{"compound": "monoclinic C18H8N4Se2", "space_group": "C2/m, no. 12", "method": "rVV10", "volume [Å³/atom]": 10.6}
{"compound": "orthorhombic HfTi3Ge4", "space_group": "Pmmm, no. 47", "method": "r²SCAN", "volume [Å³/atom]": 16.7}
{"compound": "tetragonal TiMn2Fe5", "space_group": "I4/mmm, no. 139", "system": "pressurized to 2.5 GPa", "method": "LDA", "remark": "doubtful", "volume [Å³/atom]": 10.3}
{"compound": "orthorhombic CdZn2STe2", "space_group": "C222, no. 21", "system": "-2% (001) biaxial strain", "method": "r²SCAN", "volume [Å³/atom]": 24.1}
{"compound": "Ag3PO4", "space_group": "P-43n", "system": "+0.8% uniaxial strain along [001]", "method": "r²SCAN", "volume [Å³/atom]": 13.6, "expt.": "unstrained Ag3PO4 (P-43n): volume 13.68 Å³/atom (diffraction)"}
{"compound": "tetragonal HfMgTi2Bi2", "space_group": "I4mm, no. 107", "method": "PBEsol", "volume [Å³/atom]": 21.9}
{"compound": "hexagonal La6CuPdAl6Si4", "space_group": "P-62m, no. 189", "method": "PBEsol", "volume [Å³/atom]": 21.5}
{"compound": "SnGe5N8", "space_group": "F-43m", "method": "r²SCAN", "volume [Å³/atom]": 10.5}
{"compound": "Mg2HgZn2Se5", "space_group": "R3m", "method": "PBEsol", "volume [Å³/atom]": 25.1}
{"compound": "triclinic C6H16B2Cl4N2", "space_group": "P-1, no. 2", "method": "rVV10", "volume [Å³/atom]": 9.7}
{"compound": "K3Zn2F7", "space_group": "I4/mmm", "method": "r²SCAN", "volume [Å³/atom]": 14.4, "expt.": "volume 14.54 Å³/atom (diffraction)"}
{"compound": "InSe", "space_group": "P63mc", "method": "PET-OMat-S+D3(BJ) (machine-learned potential)", "volume [Å³/atom]": 29.4}